Calculated properties

NiB$_{36}$N$_{36}$ [P3m1, trigonal] | r²SCAN+rVV10 | volume: 9 Å³/atom
TaPd$_{24}$Cu$_2$Zn$_{10}$Al$_{11}$ [P-3m1, trigonal] | r²SCAN | shear modulus of elasticity: 39 GPa | Young's modulus (Y): 109 GPa
Co$_2$HfGe [Cmcm, orthorhombic] | r²SCAN | formation energy E$_f$ of the most favorable swap defect between two different elements: 2.99 eV
RbGa3O5 [P212121] | r²SCAN | formation energy: -2.0 eV/atom
SrLa$_2$Cu$_2$O$_7$ [I4mm, tetragonal], neutral O vacancy | r²SCAN | ΔM$_{tot}$ per vacancy: 0.04 μB
TlIn$_7$P$_8$S$_{32}$ [I-4, tetragonal] | HSE06+D3 | computed band gap in the presence of spin-orbit coupling: 2.82 eV | ΔE vs. competing phases: 14 meV atom⁻¹
KAgMgSiO$_4$ [Pc, monoclinic] | r²SCAN | D$_{calc}$: 3.91 g/cc | ΔE vs. competing phases: 57 meV atom⁻¹ | energy of cohesion: 4.96 eV/atom
Ag$_4$WS$_5$ [I-4, tetragonal] | r²SCAN+rVV10 | computed band gap: 0.6 eV
BiTe [Fm-3m] | r²SCAN+rVV10 | volume: 33 Å³/atom [lab value: volume 33.85 Å³/atom (diffraction)]
Bi2Sn5O13 [P-1] | HSE06 | computed band gap: 3.6 eV
Al$_2$UO$_6$ [P-31m, trigonal] | r²SCANh | total magnetic moment per atom: 0.0 μ_B/atom
Sr₂ScGaSe₅ [Cmc2₁] | HSE06 | computed smallest valence-to-conduction band separation at the same k-point: 2.24 eV | D$_{calc}$: 4.84 g/cc
nickel digermanide [Fm-3m, cubic], dilute limit of P doping | r²SCAN | enthalpy of solution of P: 0.07 eV | P solution enthalpy at saturation: 0.59 eV | relaxation volume of the P solute: -1.9 Å³ | ΔH$_{sol}$(saturation) − ΔH$_{sol}$(elemental reference): 0.52 eV
Mo4NiPt3 [Pmmn] | r²SCAN | D$_{calc}$: 14.59 g/cc | ΔE vs. competing phases: 15 meV atom⁻¹ | energy of cohesion: 5.76 eV/atom | electronic density of states at the Fermi level N(E$_F$): 0.72 per eV per atom
Hf$_2$SbSe$_6$ [P-31m, trigonal] | r²SCAN+rVV10 | volume: 26 Å³/atom
hexagonal magnesium boronitride | r²SCAN | formation energy: -1.1 eV/atom